Ti2CS MAX phase: calculated and measured properties

Bulk modulus: calculated: OFR2 192 GPa; vdW-DF3-opt2 190 GPa; LDA 209 GPa; optB88-vdW 182 GPa; RPA, on the r2SCAN structure 183 GPa; r2SCAN+D3 196 GPa; HSE06 199 GPa; PBE 180 GPa; PBEsol 197 GPa; PBE+D3 195 GPa; MS2 192 GPa; HSEsol 211 GPa; r²SCAN 189 GPa; optB86b-vdW 188 GPa | lab: 145 GPa (sound velocities); 191 GPa (MAX phase); 140 GPa (hexagonal MAX phase, polycrystal, 298 K, sound velocities)
Thermal expansion at 300 K: calculated: PBEsol, quasi-harmonic to first order 6.9 10⁻⁶/K; PET-OMAD, quasi-harmonic to first order (on a structure that the potential relaxed and DFT didn't), by a learned potential 7.4 10⁻⁶/K; PBEsol, fully quasi-harmonic 7.1 10⁻⁶/K | lab: 9.3 10⁻⁶/K (211 MAX phase, polycrystal, dilatometry)
Lattice constant c: calculated: LDA 11.05 Å; PBEsol 11.14 Å; vdW-DF2 11.46 Å; BEEF-vdW 11.26 Å; vdW-DF-cx 11.18 Å; LAK 11.29 Å; optB88-vdW 11.25 Å; r2SCAN+D3 11.16 Å; OFR2 11.19 Å; vdW-DF3-opt2 11.2 Å; PBE 11.26 Å; optB86b-vdW 11.21 Å; r2SCAN+rVV10 11.2 Å; r²SCAN 11.23 Å | lab: 11.22 Å (211 MAX phase); 11.21 Å (powder, 298 K, synchrotron X-ray diffraction); 11.19 Å (300 K, powder XRD)